Simulation summary

InGa3O6 (Cm) by HSE06@PBE → calculated Eg (direct) 3.302 eV [experiment: In0.5Ga1.5O3 (alloy, monoclinic beta-Ga2O3 type (dominant), C2/m): band gap 4.55 eV (film)]
ordered Ga0.5Al0.5N (P3m1, #156), -1% biaxial strain in the (0001) plane by revPBE+D3 → calculated Eg (direct) 2.757 eV